GGA-PBEsol gives InGaBP3 (space group P3m1) a lattice constant a of 3.725 Å and a lattice constant c of 9.372 Å.

r²SCAN+D3(BJ) predicts that TaWSSe₃ (space group P3m1) has a lattice constant a of 3.340 Å and a lattice constant c of 12.81 Å.

GGA-PBEsol predicts that Cl incorporated on the O sublattice (next to 2 Fe and 1 Nb) in iron(III) niobate (FeNbO₄) (space group Cmmm) (+2% biaxial strain in the (001) plane ({001} in the parent tetragonal cell), 1/16 doping) (remark: not the ground state) has a lattice constant a of 6.659 Å, a lattice constant b of 6.833 Å, a lattice constant c of 3.044 Å, a mean distance from the doped site to its 3 nearest neighbours of 2.331 Å and a change in volume per atom of 1.662 %.

r²SCAN predicts that a sheet of ordered MoSe₁.₅Te₀.₅ has a lattice constant a of 3.378 Å, a lattice constant b of 5.841 Å, a mean distance to the nearest neighbour of 2.563 Å, a height between the outermost atoms of 3.523 Å and a mean distance from Mo to its 6 nearest neighbours of 2.582 Å.

GGA-PBE predicts that CoNiCu₂ (space group Cm) has a lattice constant a of 8.395 Å, a lattice constant b of 2.500 Å and a lattice constant c of 8.809 Å.

GGA-PBE gives Pb incorporated on the Li sublattice (site 1 of 2) in ordered LiTa₀.₅Nb₀.₅O₃ (space group R3) (1 out of 8) a lattice constant a of 5.340 Å, a lattice constant c of 13.91 Å, a mean distance from the doped site to its 6 nearest neighbours of 2.529 Å and a change in volume per atom of 5.552 %.

GGA-PBEsol gives AgIn5S8 (space group F-43m) a lattice constant a of 10.81 Å.

GGA-PBEsol predicts that ordered KBeAs₀.₅P₀.₅ (space group P6̄m2) has a lattice constant a of 3.799 Å, a lattice constant c of 10.22 Å, a density of 2.627 g/cm³, a mean distance to the nearest neighbour of 2.577 Å and a shortest distance between two atoms of 2.194 Å.

r²SCAN gives LiPdAl₂ (space group Fm3̄m) a lattice constant a of 6.058 Å. Measurements on it find a = 6.046 Å (diffraction).

GGA-PBEsol gives cesium hexafluoroniobate (CsNbF₆) (space group R3̄) a lattice constant a of 7.974 Å, a lattice constant c of 8.137 Å, a density of 3.777 g/cm³, a mean distance to the nearest neighbour of 2.056 Å and a shortest distance between two atoms of 1.905 Å. In the lab, CsNbF6 (R-3) shows a = 7.866, c = 8.162 Å (diffraction).

rVV10 gives I incorporated on the Te sublattice (site 2 of 3) in ordered BiSbSe₁.₅Te₁.₅ (space group R3m) (dopant: I, 11.1%) a lattice constant a of 4.347 Å, a lattice constant c of 59.70 Å, a mean distance from the doped site to its 3 nearest neighbours of 3.257 Å and a change in volume per atom of 1.751 %.

GGA-PBEsol predicts that pyrite cobalt disulfide has a lattice constant a of 5.398 Å. When CoS2 (Pa-3) is measured, a = 5.535 Å (pyrite, powder XRD).

r²SCAN predicts that SnGe5Si2 (space group P3m1) has a lattice constant a of 4.036 Å and a lattice constant c of 13.29 Å.

GGA-PBEsol predicts that O incorporated on the N sublattice (next to 1 Al and 3 In) in InAl₂N₃ (space group P6₃mc) (1 out of 18) has a lattice constant a of 3.228 Å, a lattice constant c of 16.05 Å, a mean distance from the doped site to its 4 nearest neighbours of 2.083 Å and a change in volume per atom of 0.050 %.

PBE+D3(BJ) gives iridium ditelluride (IrTe₂) (space group C2/m) ((112̄0) biaxial strain, ε_∥ = +0.75%) a lattice constant a of 6.874 Å, a lattice constant b of 3.913 Å and a lattice constant c of 5.330 Å.

PBE+D3(BJ) gives SbScSe₂Te (space group R3m) a lattice constant a of 3.985 Å and a lattice constant c of 28.61 Å.